{"formula": "As₂Ni₃Sc", "sg": "No. 12", "xc": "DFT-r2SCAN", "enthalpy of formation [eV atom⁻¹]": -0.7}
{"formula": "Co₂Na₃O₆Sb", "sg": "No. 12", "xc": "DFT-r2SCAN", "enthalpy of formation [eV atom⁻¹]": -1.6}
{"formula": "Ba₂GdMoO₆", "sg": "No. 87", "xc": "DFT-r2SCAN", "enthalpy of formation [eV atom⁻¹]": -3.0}
{"formula": "Be8Si8Sb15Se", "sg": "C2", "xc": "HSEsol", "enthalpy of formation [eV atom⁻¹]": 0.0}
{"formula": "Sr₃WO₆ (tristrontium tungstate)", "sg": "No. 14", "xc": "DFT-HSE06", "enthalpy of formation [eV atom⁻¹]": -2.8}
{"formula": "GdMg2Ir", "sg": "Cmcm", "xc": "r²SCAN+rVV10", "enthalpy of formation [eV atom⁻¹]": -0.4}
{"formula": "olivine-type GeNaO₄Sm", "xc": "DFT-r2SCAN", "enthalpy of formation [eV atom⁻¹]": -2.6}
{"formula": "AlHf₂₇N₂₇", "sg": "No. 216", "case": "spin polarization neglected", "xc": "DFT-r2SCAN", "enthalpy of formation [eV atom⁻¹]": -1.7}
{"formula": "orthorhombic perovskite scandium orthoaluminate", "xc": "PBE0", "enthalpy of formation [eV atom⁻¹]": -3.4}
{"formula": "alpha-Li2IrO3", "sg": "C2/m", "xc": "DFT-r2SCAN", "enthalpy of formation [eV atom⁻¹]": -1.6}
{"formula": "Hg2ZnS3", "sg": "Cmc21", "xc": "r²SCAN+rVV10", "enthalpy of formation [eV atom⁻¹]": -0.5}
{"formula": "CrB-type NbB", "sg": "Cmcm", "case": "no spin", "xc": "DFT-r2SCAN", "enthalpy of formation [eV atom⁻¹]": -0.9}
{"formula": "C₂CoLu", "sg": "No. 38", "xc": "r²SCAN+rVV10", "enthalpy of formation [eV atom⁻¹]": -0.4}
{"formula": "Li4Sn3Se8", "sg": "R-3m", "xc": "DFT-r2SCAN", "enthalpy of formation [eV atom⁻¹]": -0.8}
{"formula": "LiAgTiF6", "sg": "P321", "xc": "DFT-r2SCAN", "enthalpy of formation [eV atom⁻¹]": -3.0}
{"formula": "CdEu₃O", "sg": "No. 221", "xc": "DFT-r2SCAN", "enthalpy of formation [eV atom⁻¹]": -1.4}
{"formula": "RbBi4Cu3W8O32", "sg": "P-1", "xc": "DFT-r2SCAN", "enthalpy of formation [eV atom⁻¹]": -1.9}
{"formula": "B₂CaKPt₆", "sg": "No. 191", "xc": "r²SCAN+rVV10", "enthalpy of formation [eV atom⁻¹]": -0.5}
{"formula": "ZrBeB", "sg": "P-6m2", "xc": "DFT-r2SCAN", "enthalpy of formation [eV atom⁻¹]": -0.6}
{"formula": "LaNi₂Si", "sg": "No. 63", "xc": "DFT-r2SCAN", "enthalpy of formation [eV atom⁻¹]": -0.6}
{"formula": "K₄Se₈Sn₃", "sg": "No. 68", "xc": "DFT-r2SCAN", "enthalpy of formation [eV atom⁻¹]": -0.9}
{"formula": "Al₃₁As₂₄NbSb₈", "sg": "No. 160", "xc": "r²SCAN+rVV10", "enthalpy of formation [eV atom⁻¹]": -0.5}
{"formula": "LaCrO3", "sg": "Pnma", "measured": "formation enthalpy -1536 kJ/mol (298.15 K, from solid-state cell emf measured at 875-1175 K)", "xc": "r²SCAN+rVV10", "enthalpy of formation [eV atom⁻¹]": -3.3}
{"formula": "ZrIrBe", "sg": "Pmma", "xc": "DFT-r2SCAN", "enthalpy of formation [eV atom⁻¹]": -0.8}
{"formula": "Mg₃BN₃ (magnesium boronitride)", "sg": "No. 185", "xc": "DFT-r2SCAN", "enthalpy of formation [eV atom⁻¹]": -1.0}
{"formula": "B₄BaS₇", "sg": "No. 31", "xc": "DFT-r2SCAN", "enthalpy of formation [eV atom⁻¹]": -0.9}
{"formula": "KCa(CO3)F", "sg": "P-6m2", "xc": "DFT-r2SCAN", "enthalpy of formation [eV atom⁻¹]": -2.6}
{"formula": "L10 iron platinum", "measured": "formation enthalpy -45.9 kJ/mol (give or take 0.02)", "xc": "DFT-r2SCAN", "enthalpy of formation [eV atom⁻¹]": -0.3}
{"formula": "C15 Fe₂Y", "xc": "DFT-r2SCAN", "enthalpy of formation [eV atom⁻¹]": 0.0}
{"formula": "GeMn₅", "sg": "No. 11", "xc": "DFT-r2SCAN", "enthalpy of formation [eV atom⁻¹]": -0.1}
{"formula": "Cu₂RbTaTe₄", "sg": "No. 40", "xc": "DFT-r2SCAN", "enthalpy of formation [eV atom⁻¹]": -0.6}
{"formula": "Zn2Sn2SbP3", "sg": "C2", "xc": "DFT-r2SCAN", "enthalpy of formation [eV atom⁻¹]": -0.2}